First-principles data

formula; symmetry; method; V/N [Å^3/atom]; experiment
B2C; Cm; DFT-HSE06; 9.5; -
CsCu5Se3; Pmma; DFT-HSE06; 21.4; volume = 20.49 Å³/atom (300 K, diffraction)